First-principles data

| Compound | Symmetry | System | Functional | Remark | Result | measured |
|---|---|---|---|---|---|---|
| Co5Ir | #123 | - | DFT (LDA) | - | density of states within about 0.2 eV of the Fermi level 1.365 states/eV per atom; spin polarisation near the Fermi level -29.68 %; largest spin moment on one atom 1.592 μB | - |
| Cd3MnS3Se | #38 | - | DFT (LDA) | - | net magnetic moment 0.62 μB per atom | - |
| AlN | #216 | at 9 GPa | DFT (r2SCAN) | doubtful | hole mass (harmonic mean over directions) 0.707 m_e | - |
| SrAg4 | I4/mmm | +0.8% biaxial strain in the (100) plane | DFT (r2SCAN) | - | lattice constant c 12.21 Å; density 7.403 g/cm³; mean distance to the nearest neighbour 2.857 Å; shortest distance from Sr to its first shell of neighbours 3.369 Å; longest distance from Sr to its first shell of neighbours 3.789 Å; strain normal to the (100) plane -1.453 % | - |
| KAgH3 | #139 | - | HSEsol | - | calculated band gap 0.89 eV | - |
| CsMg2Pb2As3 | Pmmm | on the lattice of CsMg2Cd2As3 | vdW-DF | - | calculated band gap 0.00 eV | - |
| HgIn2PbI3Cl | P1 | P1 order with 40% unlike pairs | DFT (r2SCAN) | doubtful | mean electron effective mass 0.41 electron masses | - |
| Nb8Co2PdSb4 | #121 | - | DFT (PBE) | - | volume 18.4 Å³ per atom | - |
| K2NaLaF6 | I4/m | +0.75% biaxial strain in the (001) plane | DFT (PBEsol) | - | volume 17.9 Å³ per atom | - |
| θ-Al2O3 | - | - | DFT (PBEsol) | - | mean electron effective mass 0.37 electron masses | - |
| rock-salt YSe | Fm-3m | at 1.5 GPa | DFT (PBEsol) | - | calculated band gap 0.00 eV | YSe (Fm-3m) at ambient pressure: band gap = 0 eV (a metal, no gap) |
| Al4PAsSb2 | #8 | -3% uniaxial strain along [001] | MACE-MPA-0 (machine-learned potential) | - | volume 25.2 Å³ per atom | - |
| La3InN2 | #194 | - | PET-OMat-S (machine-learned potential) | - | volume 23.4 Å³ per atom | - |
| Ga5P2AsSb2 | I-4m2 | -1% biaxial strain in the (001) plane | DFT (r2SCAN) | - | hole mass (harmonic mean over directions) 0.132 m_e; energy relative to the unstrained cell 1.879 meV/atom; mean in-plane stress, positive in tension -1.204 GPa | - |
| In5GaP3As3 | #8 | - | DFT (r2SCAN) | - | mean electron effective mass 0.04 electron masses | - |
| Sr3Ta2O8 | R-3m | +2% uniaxial strain along [1-100] | MACE-MPA-0 (machine-learned potential) | - | volume 16.6 Å³ per atom | - |
| AuIn2 | #225 | +1.8% shear strain between [001] and [110] | DFT (r2SCAN) | - | mean distance to the nearest neighbour 2.837 Å; shortest distance from In to its first shell of neighbours 2.837 Å; longest distance from In to its first shell of neighbours 2.857 Å | - |
| CaSbAsO6 | #162 | - | DFT (LDA) | - | mean electron effective mass 0.46 electron masses | - |
| VPt3Se4Te4 | #156 | no spin | DFT (r2SCAN) | doubtful: it includes the strain energy of another functional's geometry | energy relative to the ferromagnetic start 404.4 meV per V atom | - |
| Sr2Ta2O7 | Cmc21 | -0.75% uniaxial strain along [010] | SevenNet-l3i5 (machine-learned potential) | - | volume 14.4 Å³ per atom | unstrained Sr2Ta2O7 (Cmc21): volume = 13.84 Å³/atom (diffraction) |
| Ba2AgAu4Sb3 | #115 | - | hybrid DFT (HSE06) | doubtful: it includes the strain energy of another functional's geometry | formation energy -0.64 eV per atom | - |
| CsKCu2C4 | #123 | - | DFT (PBEsol) | - | calculated band gap 1.69 eV | - |
| Cr2VWN4 | #156 | - | PET-OMat-S (machine-learned potential) | without LO-TO splitting | highest zone-center phonon frequency 729 cm⁻¹ | - |
| MgLa2PbO6 | #148 | - | mBJ | doubtful | hole mass (harmonic mean over directions) 2.259 m_e | - |